Volume, by material and method

Ba9Nb2O(CN2)N8 (P-1)
- calculated, r2SCAN meta-GGA: 20.58 Å³/atom
- calculated, r²SCAN+rVV10: 20.22 Å³/atom
- expt.: 20.44 Å³/atom (diffraction)

VOBr (Pmmn)
- calculated, r²SCAN+U+rVV10: 18.03 Å³/atom
- calculated, r2SCAN meta-GGA: 18.65 Å³/atom
- calculated, DFT (PBE): 20.51 Å³/atom
- expt.: 17.92 Å³/atom (diffraction)

NH4CuPO4·H2O (Pmn21)
- calculated, r²SCAN+rVV10: 8.26 Å³/atom
- calculated, r²SCAN+U+rVV10: 8.26 Å³/atom
- expt.: 8.38 Å³/atom (diffraction)

CdC6O2N10H8 (Fdd2)
- calculated, r²SCAN+rVV10: 10.6 Å³/atom
- expt.: 11.56 Å³/atom (293 K, diffraction)

Li3LaBi2 (P-3m1)
- calculated, RPBE: 25.51 Å³/atom
- calculated, MS1: 24.04 Å³/atom
- calculated, DFT-LDA: 22.91 Å³/atom
- expt.: 24.06 Å³/atom (200 K, diffraction)

stannite Cu2HgGeS4 (I-42m)
- calculated, HSE06 hybrid DFT: 20.18 Å³/atom
- calculated, PBE0: 20.06 Å³/atom
- calculated, DFT (PBE): 20.54 Å³/atom
- expt.: 19.84 Å³/atom (diffraction)

C17H10N5O8S4 (P-1)
- calculated, rVV10: 11.57 Å³/atom
- expt.: 11.90 Å³/atom (200 K, diffraction)

Nd2NiB10 (Pbam)
- calculated, DFT (PBE): 10.19 Å³/atom
- calculated, r2SCAN meta-GGA: 10.16 Å³/atom
- expt.: 10.14 Å³/atom (diffraction)

Al5C3N (P63mc)
- calculated, DFT (PBEsol): 11.32 Å³/atom
- calculated, DFT-LDA: 11.09 Å³/atom
- calculated, DFT (PBE): 11.5 Å³/atom
- expt.: 11.22 Å³/atom (diffraction)

EuF2 (Fm-3m)
- calculated, PBE0: 16.73 Å³/atom
- calculated, DFT (PBE): 16.92 Å³/atom
- calculated, DFT-LDA: 15.11 Å³/atom
- expt.: 16.23 Å³/atom (diffraction)

FeC6O3SCl2 (P-1)
- calculated, r²SCAN+rVV10: 16.57 Å³/atom
- expt.: 17.24 Å³/atom (150 K, diffraction)

ScRh3Si7 (R-3c)
- calculated, r2SCAN meta-GGA: 14.59 Å³/atom
- expt.: 14.56 Å³/atom (diffraction)